chiolite (Na5Al3F14)
functional: DFT-LDA
atomic volume: 10.8 Å3/atom
expt.: volume 11.63 Å³/atom (diffraction)

hexagonal close-packed Tb
functional: GGA-PBEsol
atomic volume: 30.5 Å3/atom
expt.: volume 31.97 Å³/atom (diffraction)

Na2SiO3 (space group Cmc21)
functional: LAK
atomic volume: 12.6 Å3/atom
expt.: volume 12.58 Å³/atom (diffraction)

monoclinic KInS2 (space group No. 15)
functional: r²SCAN
atomic volume: 28.4 Å3/atom
expt.: volume 27.91 Å³/atom (diffraction)

triclinic NbI5 (space group No. 2)
functional: r²SCANh
atomic volume: 41.9 Å3/atom
expt.: volume 37.95 Å³/atom (diffraction)

B2 HfRu (space group No. 221)
functional: HSE
atomic volume: 16.7 Å3/atom
expt.: volume 16.90 Å³/atom (diffraction)

cubic BAs
functional: GGA-PBE
atomic volume: 13.9 Å3/atom
expt.: volume 13.63 Å³/atom (diffraction)

Ba3MgNb2O9 (space group P-3m1)
functional: BLYP
atomic volume: 14.5 Å3/atom
expt.: volume 13.65 Å³/atom (diffraction)

cubic Ru3Sn7 (space group No. 229)
functional: r²SCAN+rVV10
atomic volume: 20.5 Å3/atom
expt.: volume 20.46 Å³/atom (293 K, diffraction)

LiBa4Ta3O12 (space group P63mc)
functional: B3LYP
atomic volume: 14.3 Å3/atom
expt.: volume 13.91 Å³/atom (diffraction)

monoclinic GaCl3 (space group No. 12)
functional: HSEsol
atomic volume: 31.8 Å3/atom
expt.: volume 29.31 Å³/atom (diffraction)

LaV2Al20 (space group Fd-3m)
functional: DFT-LDA
atomic volume: 16.1 Å3/atom
expt.: volume 16.99 Å³/atom (293 K, diffraction)

rock-salt SmS (space group Fm-3m), 4f electrons in the valence
functional: r²SCAN+rVV10
atomic volume: 24.4 Å3/atom
expt.: volume 23.15 Å³/atom (diffraction)

pyrite-type RhSe2
functional: GGA-PBEsol
atomic volume: 17.9 Å3/atom
expt.: volume 17.84 Å³/atom (diffraction)

triclinic WOF4 (space group No. 2)
functional: HSE
remark: it relaxed far from the starting structure
atomic volume: 19.4 Å3/atom
expt.: WOF4 (C2/m): volume 14.86 Å³/atom (diffraction)

monoclinic KPb2Cl5 (space group No. 14)
functional: optB88-vdW
remark: it relaxed far from the starting structure
atomic volume: 27.5 Å3/atom
expt.: volume 27.44 Å³/atom (diffraction)